crystal & symmetry & system & functional & remark & result & experimental value \\
\hline
ordered BaS$_{0.25}$Se$_{0.75}$ & Cmmm, #65 & (100) plane strained biaxially by +1.2% & r2SCAN meta-GGA & - & lowest Γ-point phonon frequency excluding acoustic modes (imaginary reported as negative) 55.75 cm^-1; mean high-frequency relative permittivity 4.632; static refractive index n(0) averaged over directions 2.152 & - \\
Ti2Rh & I4/mmm & - & SCAN & - & volume per atom 15.1 Å³/atom & - \\
La2NbAsO8 & I-4m2 & +2% biaxial strain in the (100) plane, other dimensions held & revM11 & - & calculated smallest direct gap 11.53 eV & - \\
Ag2ZnSiS4 & Pc & +3% biaxial strain in the (010) plane, other dimensions held & HSE06 hybrid DFT & - & calculated smallest direct gap 2.846 eV; E$_{strained}$ − E$_{unstrained}$ 15.75 meV atom⁻¹; half-trace of the in-plane stress tensor (compression negative) 3.642 GPa & unstrained Ag2ZnSiS4 (Pc): optical gap = 3.28 eV (at an unstated temperature, by diffuse reflectance spectroscopy) \\
VPdGa & P-62m & - & MACE-MPA-0 (machine-learned potential) & without LO-TO splitting & top zone-centre optical mode 200 cm^-1 & - \\
NiAs-type RhBi & P6$_{3}$/mmc, #194 & - & BEEF-vdW & without LO-TO splitting & top zone-centre optical mode 180 cm^-1 & - \\
Hf2 S1 Se2 Te1 & P3m1, #156 & - & r2SCAN+rVV10 & without LO-TO splitting & top zone-centre optical mode 296 cm^-1 & - \\
ordered Ta$_{0.5}$Nb$_{0.5}$Al$_{3}$ & P4/mmm, #123 & keeping the TaNbW$_{6}$ lattice & HSE06 hybrid DFT & without LO-TO splitting & top zone-centre optical mode 280 cm^-1 & - \\
Mo-Pt compound MoPt$_{2}$ & Immm, #71 & -2% uniaxial strain parallel to [010] & r2SCAN meta-GGA & - & DOS near E$_{F}$ (about ±0.2 eV) 0.598 states/eV per atom; average band velocity magnitude at E$_{F}$ 5.350 10⁵ m/s; E$_{strained}$ − E$_{unstrained}$ 4.943 meV atom⁻¹; σ$_{uniaxial}$ (tensile > 0) -5.168 GPa & - \\
Nb-Al compound NbAl & Cm, #8 & - & MACE-MPA-0 (machine-learned potential) & - & E$_{f}$ -0.25 eV atom⁻¹ & - \\
zirconium palladium silicide (Zr$_{2}$PdSi$_{2}$) & Immm, #71 & - & HSE06 hybrid DFT & doubtful: it includes the strain energy of another functional's geometry & E$_{f}$ -1.06 eV atom⁻¹ & - \\
Cu1 P2 Si1 & I$\bar{4}$2d, #122 & keeping the CuGeP$_{2}$ lattice & SCAN & - & DOS near E$_{F}$ (about ±0.2 eV) 0.564 states/eV per atom & - \\
ordered Sr$_{0.25}$Ca$_{0.75}$S & P4/mmm, #123 & +1.5% uniaxial strain parallel to [110] & DD-r2SCANH & - & calculated band gap 4.20 eV & - \\
Ba1 Ca5 O2 Si2 & Imm2, #44 & - & HSE06 hybrid DFT & doubtful: it includes the strain energy of another functional's geometry & mixing enthalpy with respect to Imma Ca$_{3}$SiO and Imma Ba$_{3}$SiO 62.09 meV atom⁻¹ & - \\
silver manganese lead sulfide (Ag$_{2}$MnPbS$_{4}$) & I$\bar{4}$2m, #121 & - & r2SCAN-L & - & net magnetization 0.38 μB/atom & - \\
SrZn2F6 & C2/m & - & r2SCAN meta-GGA & - & static relative permittivity 7.5 & - \\
Pd-In compound Pd$_{5}$In & P$\bar{6}$2m, #189 & - & DFT (PBEsol) & - & elastic tensor component C$_{33}$ 283.8 GPa; elastic tensor component C$_{44}$ 43.79 GPa; polarization-averaged intraband plasma energy 4.656 eV; Drude plasma frequency for light polarized in the basal plane 4.931 eV; c-axis Drude plasma frequency 4.050 eV; (ρλ)_avg over directions 10.03 10⁻¹⁶ Ω m² & - \\
sodium mercury indium telluride (Na$_{3}$Hg$_{2}$In$_{3}$Te$_{8}$) & P$\bar{4}$, #81 & P = 1.5 GPa & DD-r2SCANH & - & calculated band gap 1.66 eV & - \\
Mn-Pt-Ni compound MnPtNi$_{4}$ & Cmmm, #65 & +1.5% uniaxial strain parallel to [100] & SevenNet-l3i5 (machine-learned potential) & - & volume per atom 12.0 Å³/atom & - \\
Ge1 Si1 Ta2 Zr2 & Imma, #74 & (001) plane strained biaxially by +2% & DFT (PBEsol) & - & lowest Γ-point phonon frequency excluding acoustic modes (imaginary reported as negative) 60.23 cm^-1 & - \\
Al2 As5 In4 N1 & Pm, #6 & - & r2SCAN meta-GGA & without LO-TO splitting & top zone-centre optical mode 486 cm^-1 & - \\
strontium calcium titanium oxide (SrCaTi$_{2}$O$_{6}$) & R3, #146 & - & r2SCAN+D3(BJ)-ATM & - & volume per atom 12.5 Å³/atom & - \\
MoSn2 & I4/mcm & - & HSE06 hybrid DFT & - & elastic tensor component C$_{33}$ 289.1 GPa; elastic tensor component C$_{44}$ 89.07 GPa; Poisson's ratio ν$_{H}$ in the Hill approximation 0.213; polycrystalline longitudinal sound velocity 5.388 km/s; S-wave velocity of the polycrystalline material 3.252 km/s; Debye temperature from elastic constants 391.4 K & - \\
silver tantalum selenide (Ag$_{3}$TaSe$_{4}$) & P$\bar{4}$3m, #215 & - & r2SCAN0 & - & calculated band gap 3.39 eV & - \\